1. TiPBr [P-6m2], +1.5% biaxial strain in the (0001) plane, other dimensions held: rVV10 (remark: without LO-TO splitting) highest optical phonon frequency at Γ 412 cm⁻¹
2. HgTe [P3221]: DFT (PBEsol) (remark: without LO-TO splitting) highest optical phonon frequency at Γ 166 cm⁻¹; vs measured: HgTe (zinc blende, F-43m): highest zone-centre phonon = 116 cm⁻¹ (film, 1.5 K, resonant Raman scattering)
3. SnPb2S3 [Immm], +1.5% biaxial strain in the (001) plane: DFT (PBEsol) (remark: without LO-TO splitting) highest optical phonon frequency at Γ 210 cm⁻¹
4. ferruccite (NaBF4), +1.2% shear strain between [010] and [001]: DFT (PBEsol) (remark: without LO-TO splitting) highest optical phonon frequency at Γ 1086 cm⁻¹
5. PdZnP4 [Pc]: PET-MAD-S 1.6 (machine-learned potential) (remark: without LO-TO splitting) highest optical phonon frequency at Γ 473 cm⁻¹
6. InGaPAs [P3m1], +2.4% biaxial strain in the (0001) plane, other dimensions held: DFT-LDA (remark: without LO-TO splitting) highest optical phonon frequency at Γ 314 cm⁻¹
7. ZrSiC2 [P63mc]: PET-OMat-S+D3(BJ) (machine-learned potential) (remark: without LO-TO splitting) highest optical phonon frequency at Γ 798 cm⁻¹
8. PbSnS2 [R-3m]: DFT (PBE) (remark: without LO-TO splitting) highest optical phonon frequency at Γ 220 cm⁻¹